Formula  Symmetry  System  measured  Functional  Result
MgCdSi2S6  R3  -  -  DFT (PBEsol)  static k value 16.5
Co2ZrGe2  I4/mmm  -  -  PET-OMat-S (machine-learned potential)  elastic stiffness c44 71.69 GPa; Poisson's ratio from the Hill-averaged bulk and shear moduli 0.310; speed of sound (longitudinal, polycrystalline) 5.570 km s⁻¹; transverse wave speed c_T in a polycrystalline solid 2.925 km s⁻¹; Debye characteristic temperature from elastic data 397.2 K
Ag2HgSnS3Se  Cm  -  -  PET-MAD-S 1.6 (machine-learned potential)  lowest zone-center optical phonon frequency (negative if imaginary) 20.95 cm^-1
δ′-NbN  -  +0.8% uniaxial strain along [0001]  -  hybrid DFT (HSE06)  lowest zone-center optical phonon frequency (negative if imaginary) 182.2 cm^-1
Tl4O4ClFI2  Fmm2  -  -  r²SCAN+D3(BJ)  computed band-gap energy 0.00 eV
ScTe  P63/mmc  at 4.5 GPa  ScTe (P63/mmc) at ambient pressure: volume 24.71 Å³/atom (293 K, diffraction)  hybrid DFT (HSE06)  volume per atom 23.6 Å³ per atom
Na2PbOTe  P4/mmm  -  -  SevenNet-0 (machine-learned potential)  formation energy from the elements -1.02 eV per atom
MoPt2Cu  P4/mmm  -  -  PET-OMat-S (machine-learned potential)  volume per atom 14.6 Å³ per atom